C (R-3m), nanosheet, 3 layers by HSEsol (remark: doubtful) => work function φ 4.41 eV; vs measured: C (monolayer graphene, P63/mmc): work function 4.62 eV (monolayer, photoemission low kinetic energy cutoff)
(100)-oriented CaPd2Ge2 surface (I4/mmm), 4.4 Å film by PBE => work function φ 4.01 eV
TaN (P63/mmc), (10-10) surface, 5.1 Å film by r2SCAN+SOC => work function φ 3.74 eV; vs measured: TaN (phase not stated): work function 4.3 eV (film, approximate, gate metal)
(0001)-oriented beta-Sn3N4 surface, 5.2 Å film by PBE => work function φ 5.68 eV